[LDA] Ge₂SiC (112̄0) surface in R3m, rhombohedral, thickness t = 3.5 Å: calculated smallest direct gap = 0.941 eV
[HSE06@PBE] scheelite SrWO4 in I41/a, (001) surface, 8.9 Å film: calculated smallest direct gap = 6.330 eV
[GGA-PBE] In2AsSb in P3m1, (11-20) surface, 6.8 Å film: calculated smallest direct gap = 1.046 eV [experimental value: InAs0.50Sb0.50 (alloy, zinc blende, F-43m): band gap = 0.11 eV (film, 5 K, magneto-infrared transmission)]
[HSEsol] indium(III) nitride (101̄0) surface, thickness t = 6.1 Å: calculated smallest direct gap = 1.324 eV [experimental value: bulk InN (P63mc): band gap = 0.7 eV (approximate)]
[HSE03] Cd2HgZn2S5 in R3m, (11-20) surface, 6.0 Å film: calculated smallest direct gap = 2.635 eV
[HSE06@PBE] RbAuI₃ (100) surface in C2/m, monoclinic, thickness t = 5.9 Å: calculated smallest direct gap = 1.411 eV
[HSE06@PBE] ordered AlAs₀.₅Sb₀.₅ in P3m1, trigonal: calculated smallest direct gap = 0.928 eV
[HSEsol] CaV2O6 in C2/m: calculated smallest direct gap = 4.313 eV